Simulation summary

Within HSE06 hybrid DFT, Al2NP in P-4m2 is found to have a computed band gap of 0.00 eV.
Within HSE06 hybrid DFT, orthorhombic TiSiO₄ in Cmmm (+4.5% uniaxial strain along [001]) is found to have a computed band gap of 2.72 eV.
Within DFT (PBEsol), a sheet of WMoTe4 is found to have an electron affinity of 3.67 eV.
Within optB88-vdW, hexagonal ZrBr₃ in P6₃/mcm (+1.6% biaxial strain in the (11-20) plane) is found to have an energy relative to the unstrained cell of 2.834 meV/atom and a mean in-plane stress, positive in tension of 0.818 GPa.
Within DFT (PBE), GaAlO3 in R-3 is found to have a density of 5.103 g/cm³, a mean distance to the nearest neighbour of 1.893 Å, a lattice constant a of 4.935 Å and a lattice constant c of 26.79 Å.
Within DFT (PBEsol), monoclinic Pb₆S₃Se₂Te in P2/m (-1% uniaxial strain along [100]) is found to have an energy relative to the unstrained cell of 0.504 meV/atom and a uniaxial stress, positive in tension of -0.556 GPa.
As measured, Ag2HgI4 (I-4) has a band gap of 2.45 eV (nanostructure, diffuse reflectance). Within DFT (PBEsol), tetragonal Ag₂HgI₄ in I-4 (-1.2% biaxial strain in the (001) plane) is found to have a computed band gap of 1.09 eV.
Within rev-vdW-DF2, trigonal Ge₂Si₅C₅ in P3m1 (at 0.5 GPa) is found to have a volume of 12.5 Å³ per atom.